Calculated properties

Experiment gives InCsCl3 (I4/m) an optical gap of 2.9 eV (charge-ordered distorted double perovskite, 300 K, optical absorbance in diamond anvil cell). When tetragonal InCsCl3 [I4/m] (on the r2SCAN+rVV10 structure) is calculated with G₀W₀@r2SCAN, plus r2SCAN's shift by spin-orbit coupling, the computed band gap is 3.6 eV. We ran r2SCANh on monoclinic P2Se5 [P2_1/c] and found that its computed band gap is 2.2 eV. Experiment gives Cu3SbSe3 (Pnma) a band gap of 0.95 eV (powder, 295 K, optical absorption edge). When Cu3SbSe3 [Pnma] is calculated with rVV10, the computed band gap is 0.5 eV. In experiments on RbSn2Br5 (I4/mcm), the optical gap is 3.08 eV (powder, 295 K, diffuse reflectance). When RbSn2Br5 [I4/mcm] is calculated with HSE06, the computed band gap is 3.1 eV. Experimentally, TlBr (Pm-3m) has a band gap of 2.68 eV. When CsCl-type TlBr [Pm-3m] is calculated with revPBE, the computed band gap is 2.3 eV. We ran BLYP on orthorhombic Ho2Ba3P4S16 [Pbcn] (remark: 4f levels left out) and found that its computed band gap is 2.4 eV. We ran B3LYP on monoclinic Eu2O6S [C2/c] and found that its computed band gap is 2.8 eV. We ran r2SCAN0 on Ba3ThSe7 [Imm2] (on the r2SCAN+rVV10 structure) and found that its computed band gap is 2.6 eV. We ran r2SCANh on spinel Ge3N4 and found that its computed band gap is 3.4 eV. We ran LAK on half-Heusler CoTiSb and found that its computed band gap is 1.3 eV. We ran r2SCANh on TmFeO3 [Pnma] (remark: 4f levels left out) and found that its computed band gap is 3.1 eV. When rock salt TmAs [Fm-3m] is calculated with HSEsol (remark: 4f levels left out), the computed band gap is 0.0 eV. In the lab, Tl2TeBr6 (P4/mnc) shows an optical gap of 2.06 eV (optical). We ran PBE0 on Tl2TeBr6 [P4/mnc] and found that its computed band gap is 3.5 eV. When wulfenite (MoPbO4) [I4_1/a] (on the r2SCAN structure) is calculated with QSGW, the computed band gap is 5.0 eV. When Tl2S (R3) is measured, the band gap is 1.12 eV (anti-CdI2-type superstructure, optical absorption). When Tl2S [R3] (on the r2SCAN+rVV10 structure) is calculated with PBEsol-1/2, the computed band gap is 1.8 eV. Measurements on InNaO2 (R-3m) find a band gap of 3.9 eV (powder). When rhombohedral InNaO2 [R-3m] (on the r2SCAN structure) is calculated with G₀W₀@r2SCAN, plus r2SCAN's shift by spin-orbit coupling, the computed band gap is 4.2 eV. When MoSe2 (P63/mmc) is measured, the band gap is 1.1 eV (indirect). We ran RPBE on 2H-MoSe2 [P63/mmc] (remark: it relaxed far from the starting structure) and found that its computed band gap is 1.4 eV. We ran r2SCAN0 on monoclinic MnCuO2 [C2/m] (on the r2SCAN+U structure) and found that its computed band gap is 2.7 eV. Measurements on CaSe (Fm-3m) find a band gap of 3.85 eV (NaCl type, single crystal, 2 K, indirect, X conduction band to Γ valence band). When rock-salt CaSe [Fm-3m] (on the r2SCAN+rVV10 structure) is calculated with r2SCAN0, the computed band gap is 3.9 eV. As measured, RbScSe2O6 (P63mc) has an optical gap of 4.9 eV (298 K, UV-vis diffuse reflectance). When hexagonal RbScSe2O6 [P6_3mc] is calculated with HSE06, the computed band gap is 6.0 eV. We ran BLYP on monoclinic Ba2RbP5O15 [Pc] and found that its computed band gap is 5.1 eV. Experimentally, Co2ZnO4 (Fd-3m) has an optical gap of 2.26 eV (film, optical transmission). We ran HISS on cubic Co2ZnO4 [Fd-3m] (on the r2SCAN+U structure) and found that its computed band gap is 5.1 eV. Experimentally, TaLiO3 (R3c) has a band gap of 4.71 eV (UV absorption edge). We ran r2SCANh on ferroelectric TaLiO3 (on the r2SCAN structure) and found that its computed band gap is 5.2 eV.